{"formula": "Ir2Zn3", "sg": "P-3m1", "xc": "hybrid DFT (HSE06)", "shear modulus (VRH average) [GPa]": 58.24, "aggregate Young's modulus Y (VRH) [GPa]": 154.9, "C11 [GPa]": 235.7, "C12 [GPa]": 116.8, "C13 [GPa]": 81.21, "C33 [GPa]": 344.2}
{"formula": "Rb2PbCd2Se4", "sg": "C2/m", "xc": "HISS", "V/N [Å³/atom]": 31.6}
{"formula": "PNS", "sg": "I212121", "xc": "RPA@r2SCAN", "formation energy [eV/atom]": -0.13}
{"formula": "Ca2Cu2AsSb", "sg": "P-6m2", "case": "(10-10)-plane biaxial strain: +2.4%", "xc": "DFT (r2SCAN)", "electronic DOS in a window of about ±0.2 eV centered on the Fermi energy [states/eV per atom]": 0.141, "E_strain [meV per atom]": 9.295, "mean in-plane stress σ∥ (positive = tensile) [GPa]": 2.753}
{"formula": "Rb4PbP2", "sg": "R-3m", "xc": "hybrid DFT (HSE06)", "bulk modulus B0 [GPa]": 11}
{"formula": "Y6PO12", "sg": "R-3", "xc": "DFT-PBEsol", "C33 [GPa]": 259.8, "C44 [GPa]": 66.70, "Poisson's ratio (Voigt–Reuss–Hill average)": 0.297, "polycrystalline longitudinal elastic wave velocity vl [km/s]": 6.676, "isotropic aggregate VS [km/s]": 3.585, "Debye temperature from elastic wave velocities [K]": 511.7}
{"formula": "Hf2PdCu2", "sg": "I4/mmm", "xc": "SevenNet-l3i5 (machine-learned potential)", "formation energy [eV/atom]": -0.39}
{"formula": "ScZn2", "sg": "P6/mmm", "xc": "hybrid DFT (HSE06)", "formation energy [eV/atom]": -0.38}
{"formula": "AgSO4 (silver(II) sulfate)", "sg": "I-4", "xc": "DFT-PBEsol", "remark": "without LO-TO splitting", "highest phonon wavenumber at q = 0 (without LO–TO splitting) [cm⁻¹]": 1012, "experimental value": "AgSO4 (beta, monoclinic CuSO4-related, P21/c): highest zone-centre phonon 1184 cm⁻¹ (powder, Raman spectroscopy)"}
{"formula": "half-Heusler ZrCoSb", "sg": "F-43m", "xc": "DFT-PBEsol", "lattice thermal conductivity (κxx + κyy + κzz)/3 at room temperature [W/m-K]": 24.10, "orientation-averaged phonon thermal conductivity at room temperature for isotopically pure material [W/m-K]": 25.42, "experimental value": "thermal conductivity 15.13 W/(m K) (polycrystal, 300 K, less the electrons' part, laser flash)"}
{"formula": "La2NiCuC", "sg": "P4/mmm", "xc": "r2SCAN+rVV10", "formation energy [eV/atom]": -0.21}
{"formula": "Sr2SiF8", "sg": "C2/m", "xc": "r2SCAN+D4", "V/N [Å³/atom]": 14.0}
{"formula": "K2Mg2AsBi", "sg": "P4mm", "xc": "DFT-PBEsol", "lowest ω_opt(Γ) (< 0 if imaginary) [cm⁻¹]": 76.94, "lattice thermal conductivity (κxx + κyy + κzz)/3 at room temperature [W/m-K]": 2.023, "κ_lat ⊥ c at room temperature [W/m-K]": 2.602, "c-axis lattice thermal conductivity at room temperature [W/m-K]": 0.866, "orientation-averaged phonon thermal conductivity at room temperature for isotopically pure material [W/m-K]": 2.043}
{"formula": "Ba4Mg2Sb3As", "sg": "Cm", "xc": "hybrid DFT (HSE06)", "calculated bandgap [eV]": 1.21}
{"formula": "CsRbV2N4", "sg": "F-43m", "case": "under uniaxial strain of -2% in the [110] direction", "xc": "AM05", "E_strain [meV per atom]": 2.595, "uniaxial stress (tension positive) [GPa]": -2.247}
{"formula": "SrAlO3", "sg": "Pm-3m", "case": "shear strain of +4.5% between the [110] and [001] directions", "xc": "WC", "lowest ω_opt(Γ) (< 0 if imaginary) [cm⁻¹]": 188.7}